First-principles data

compound; space group; system; lab value; method; remark; calculated electronic band gap [eV]
Hf2B3C; Imm2; on the lattice of Y2B3C; -; HSE06; -; 0.00
MnAl2Si; P63/mmc; -; -; PBEsol; -; 0.00
trigonal CdS₂Sn; P-3m1, #164; -; -; PBEsol0; -; 1.15
tetragonal LiO₄RbW; I-4, #82; -; -; HSE06; -; 6.37
HfTiZr6; Cmmm; on the lattice of HfTiNb6; -; PBEsol+DMFT; -; 0.00
trigonal PdSeTe; P3m1, #156; -; -; TM; -; 0.00
triclinic CsGeS₂Te; P1, #1; same cell size and shape as CsSnTeS₂; -; optB88-vdW; -; 0.94
Al3NP2; C222; -; -; TM; doubtful: the gap is so narrow that the bands may be crossed or inverted; 0.14
WTiC; P-3m1; on the lattice of WMoC; -; r2SCAN+SOC; -; 0.00
rhombohedral NiPtSi₄; R-3m, #166; -; -; r2SCAN; -; 0.00
monoclinic LiNaSe₃Zr; C2/m, #12; +1.6% isotropic strain within the (001) plane; -; PBEsol; -; 1.12
tetragonal BiIO₂Zn; I4mm, #107; -; -; r2SCAN+D4; -; 2.04
antiperovskite AlCY₃; -; -; -; HSE06; -; 0.00
monoclinic S₅SeW₂Zr; Cm, #8; pressure: 4.5 GPa; -; HSE12; -; 0.00
rhombohedral BGa₃P₄; R3m, #160; uniaxial [0001] strain of -2%; -; HSE06; -; 1.50
trigonal Al₂C₄Ti₅V; P-3m1, #164; -; -; HSE06; -; 0.00
hexagonal AgBiCd; P6₃mc, #186; -; -; HISS; -; 0.00
trigonal AsB₃N₂; P3m1, #156; pressure: 6 GPa; -; HSE06; -; 0.00
trigonal AgAl₅; P-3m1, #164; -; -; HSE12s; -; 0.00
rhombohedral AsBa₂PS₆; R3, #146; same cell size and shape as Ca₂AsPS₆; -; HSE06+D3(BJ); -; 2.37
PtTe; R-3m; -1.6% biaxial strain in the (0001) plane; unstrained PtTe (R-3m): band gap = 0 eV (a metal, no gap); LDA; -; 0.00
half-Heusler AsHfRh; -; -; -; HSE06; -; 1.01
monoclinic Ca₇MgSSeTe₆; Pm, #6; -; -; DD-RSH-CAM; -; 3.84
tetragonal AgNiTe; P4/nmm, #129; -; -; HSE06; -; 0.00